Task: estimate the PBE0 result for AlGaNb2O8 in Cm.
Answer: calculated band gap 5.78 eV

Q: What does PBEsol give for iron distannide (FeSn2) in Fddd?
A: The lowest optical phonon at the zone centre (negative if imaginary) is 58.74 cm⁻¹.

Task: estimate the r2SCAN result for FeIrMg in Imma (parallel magnetic moments).
Answer: net magnetic moment 0.92 μB/atom

Task: estimate the HSE06 result for C14H24N2NiO15P4 in C2/c (-1% biaxial strain parallel to (001)).
Answer: net magnetic moment 0.03 μB/atom

Task: estimate the HSE06 result for AuGeTm in P63mc (remark: doubtful).
Answer: volume 20.3 Å³/atom

Task: estimate the PBEsol result for Ba4Se3 in C2/m (in the Sr4Se3 lattice).
Answer: elastic Debye temperature 122.6 K

Task: estimate the SevenNet-0 (machine-learned potential) result for K3SeTaTe3 in Cm (ordered, space group Cm, 50% unlike pairs).
Answer: energy relative to the R3m order -0.066 meV/atom

Q: What does DD-RSH-CAM give for Bi2GaLaO6 in R3 (in the Bi2LaAlO6 lattice)?
A: The calculated smallest direct gap is 4.672 eV and the median energy of the optical transitions is 8.212 eV.

Q: What does HSE06 give for Cd3MgS2Te2 in R3m?
A: The calculated band gap is 1.00 eV.

Task: estimate the DD-PBE0 result for AlH5Na2 in P4/mmm.
Answer: calculated smallest direct gap 4.706 eV and median energy of the optical transitions 9.661 eV

Task: estimate the N12 result for Fe2MgPd9 in I4/mmm (ordered, space group I4/mmm, 56% unlike pairs) (remark: doubtful: it includes the strain energy of another functional's geometry).
Answer: energy relative to the P4/mmm order 2.194 meV/atom

Q: What does PBEsol give for Pt7Ru2 in P-31m?
A: The bulk modulus is 300 GPa.

Q: What does evGW@r2SCAN give for ordered Mg0.25Zn0.75Te in P-43m?
A: The calculated smallest direct gap is 2.755 eV.
Experiment gives Mg0.25Zn0.75Te (alloy, F-43m) a band gap of 2.4 eV (UV-vis-NIR transmittance).

Q: What does r2SCAN-L give for Sc2GaAlN4 in I-4?
A: The hole mass (harmonic mean over directions) is 2.785 m_e.

Task: estimate the r2SCAN+rVV10 result for germanium selenide (GeSe) in P63mc.
Answer: energy relative to the Pmma structure 175.3 meV/atom

Task: estimate the PBEsol result for PdNi6Au3Sn2 in P-3m1.
Answer: formation energy -0.10 eV/atom

Task: estimate the MACE-MPA-0 (machine-learned potential) result for LaO8Ta2Y in I-4.
Answer: volume 13.6 Å³/atom

Task: estimate the GFN1-xTB (tight binding) result for Ga4AlAs5 in I-4 (+1.5% biaxial strain in the (001) plane) (remark: without LO-TO splitting).
Answer: highest zone-center phonon frequency 309 cm-1

Q: What does OFR2 give for ordered Zr3Hg0.5Zn0.5 in Pm-3?
A: The calculated band gap is 0.00 eV.

Q: What does LDA give for AlGaPSb in P3m1 (sheared by +1.12% between the [0001] and [11-20] axes) (remark: without LO-TO splitting)?
A: The highest zone-center phonon frequency is 423 cm-1.

Task: estimate the PBEsol result for Al2CuTi2 in I4mm (-1% biaxial strain parallel to (001)).
Answer: volume 14.6 Å³/atom

Q: What does PBEsol+SOC give for Ba2LaO6Sb in Fm-3m?
A: The mean electron effective mass is 0.45 m_e.

Task: estimate the HSE06+D3 result for 1T-PtS2 in P-3m1 (+4.5% shear strain between [11-20] and [0001]).
Answer: mean distance to the nearest neighbour 2.366 Å, shortest distance from S to its first shell of neighbours 2.366 Å and longest distance from S to its first shell of neighbours 2.373 Å

Task: estimate the mBEEF result for Sb3Te4 in R-3m (P = 1.5 GPa).
Answer: density of states within about 0.2 eV of the Fermi level 0.484 states/eV per atom